{"compound": "CS14", "space_group": "R-3m", "system": "external pressure of 4.5 GPa", "method": "rVV10", "remark": "without LO-TO splitting", "highest zone-center phonon frequency [cm⁻¹]": 1486}
{"compound": "Li2NbBiO6", "space_group": "R-3", "method": "r2SCAN", "remark": "without LO-TO splitting", "highest zone-center phonon frequency [cm⁻¹]": 773}
{"compound": "Rh4TiAl5", "space_group": "P4/mmm", "method": "PBEsol", "remark": "without LO-TO splitting", "highest zone-center phonon frequency [cm⁻¹]": 409}
{"compound": "Ga2InN2As", "space_group": "P3m1", "method": "PBEsol", "remark": "without LO-TO splitting", "highest zone-center phonon frequency [cm⁻¹]": 598}
{"compound": "Cs2O8IBr", "space_group": "I-4m2", "system": "(001)-plane biaxial strain: +1%", "method": "r2SCAN+D3(BJ)-ATM", "remark": "without LO-TO splitting", "highest zone-center phonon frequency [cm⁻¹]": 892}
{"compound": "TaNbAsBi", "space_group": "Pmm2", "method": "PBEsol", "remark": "without LO-TO splitting", "highest zone-center phonon frequency [cm⁻¹]": 251}
{"compound": "SrPdAs", "space_group": "P63/mmc", "method": "LDA", "remark": "without LO-TO splitting", "highest zone-center phonon frequency [cm⁻¹]": 236}
{"compound": "SiGe", "space_group": "Cm", "system": "at 3 GPa", "method": "LDA", "remark": "without LO-TO splitting", "highest zone-center phonon frequency [cm⁻¹]": 504, "experiment": "Si0.5Ge0.5 (diamond-type random alloy, Fd-3m): highest zone-centre phonon 490 cm⁻¹ (film, 300 K, Raman scattering)"}
{"compound": "FrK3I4", "space_group": "Cmmm", "method": "HISS+SOC", "remark": "without LO-TO splitting", "highest zone-center phonon frequency [cm⁻¹]": 114}
{"compound": "Ba2CaRuO6", "space_group": "I4/m", "method": "SevenNet-l3i5 (machine-learned potential)", "remark": "not the ground state; without LO-TO splitting", "highest zone-center phonon frequency [cm⁻¹]": 700}
{"compound": "Mg3Zn2O5", "space_group": "C2/m", "system": "+0.75% biaxial strain in the (010) plane", "method": "PBEsol", "remark": "without LO-TO splitting", "highest zone-center phonon frequency [cm⁻¹]": 541}
{"compound": "MgCu2Ga", "space_group": "P4/mmm", "system": "shear strain of +3.6% between the [100] and [001] directions", "method": "HISS", "remark": "without LO-TO splitting", "highest zone-center phonon frequency [cm⁻¹]": 302}
{"compound": "zinc-blende MgSe", "method": "PBEsol", "remark": "without LO-TO splitting", "highest zone-center phonon frequency [cm⁻¹]": 271}
{"compound": "V6WO12", "space_group": "R-3", "system": "using the In6WO12 cell parameters", "method": "PBEsol", "remark": "doubtful: this method may have relaxed the cell to another structure than the given one; without LO-TO splitting", "highest zone-center phonon frequency [cm⁻¹]": 616}
{"compound": "Rb2MgI3Cl", "space_group": "Immm", "method": "PBEsol", "remark": "without LO-TO splitting", "highest zone-center phonon frequency [cm⁻¹]": 264}
{"compound": "Hf2CrN3", "space_group": "Immm", "system": "(001)-plane biaxial strain: +1.5%", "method": "PBEsol", "remark": "without LO-TO splitting", "highest zone-center phonon frequency [cm⁻¹]": 615}
{"compound": "InGaAl4P2Bi4", "space_group": "Cm", "method": "PBEsol", "remark": "without LO-TO splitting", "highest zone-center phonon frequency [cm⁻¹]": 416}
{"compound": "Ta2WNb", "space_group": "F-43m", "method": "r2SCAN", "remark": "without LO-TO splitting", "highest zone-center phonon frequency [cm⁻¹]": 213}
{"compound": "Bi3SbS3Te3", "space_group": "Pm", "system": "under uniaxial strain of -1.6% in the [010] direction", "method": "SevenNet-0+D3(BJ) (machine-learned potential)", "remark": "without LO-TO splitting", "highest zone-center phonon frequency [cm⁻¹]": 214}
{"compound": "Te", "space_group": "P3121", "method": "r2SCAN", "remark": "without LO-TO splitting", "highest zone-center phonon frequency [cm⁻¹]": 142, "experiment": "highest zone-centre phonon 140 cm⁻¹ (trigonal, 300 K, Raman scattering)"}
{"compound": "CdThBr6", "space_group": "C2/m", "method": "PET-MAD-S 1.6+D3(BJ) (machine-learned potential)", "remark": "without LO-TO splitting", "highest zone-center phonon frequency [cm⁻¹]": 226}
{"compound": "Ga2AlB2P5", "space_group": "R3m", "method": "r2SCAN", "remark": "without LO-TO splitting", "highest zone-center phonon frequency [cm⁻¹]": 759}
{"compound": "MgYCu2", "space_group": "P4/mmm", "method": "PET-OMat-S (machine-learned potential)", "remark": "without LO-TO splitting", "highest zone-center phonon frequency [cm⁻¹]": 233}
{"compound": "Mg3CdTe4", "space_group": "P-4m2", "method": "SG4", "remark": "without LO-TO splitting", "highest zone-center phonon frequency [cm⁻¹]": 279}